DFT results

tetragonal tungsten silicide [I4/mmm], uniaxial [100] strain of -1%
functional: PBEsol
electronic DOS in a window of about ±0.2 eV centered on the Fermi energy: 0.088 states/eV per atom
strain energy per atom: 1.687 meV/atom
σ (uniaxial, tension positive): -4.051 GPa

orthorhombic dilithium cuprate (Li2CuO2) [Immm]
functional: HSEsol
magnetization M: 0.20 μB/atom
expt.: saturation moment per atom 0.198 μB (single crystal, in a saturating field, 1.45 K, pulsed-field magnetization to 60 T)

trigonal ordered Mg0.5Zn0.5O [P3m1], uniaxial [0001] strain of +1.2%
functional: LDA
strain energy per atom: 0.586 meV/atom
σ (uniaxial, tension positive): 1.487 GPa

cubic Zr4Co7Ge6 [Im-3m], ε_biax = +1.2% in the (111) plane
functional: r2SCAN
electronic DOS in a window of about ±0.4 eV centered on the Fermi energy: 0.479 states/eV per atom

rhombohedral PbSnPBi [R3m]
functional: PBE
formation energy per atom: 0.22 eV/atom

cubic potassium metaniobate (KNbO3) [Pm-3m], ε_biax = +1.5% in the (001) plane
functional: PBEsol
strain energy per atom: 7.470 meV/atom
average in-plane stress (σxx + σyy)/2 (tensile > 0): 6.419 GPa

rhombohedral ordered Cd0.5Hg0.5S0.5Se0.5 [R3m], pressurized to 4 GPa
functional: PBE
lowest q = 0 optical phonon frequency ν_opt (minus sign if imaginary): 18.56 cm-1

orthorhombic TaWCN [Pmm2]
functional: rVV10
electronic DOS in a window of about ±0.2 eV centered on the Fermi energy: 0.122 states/eV per atom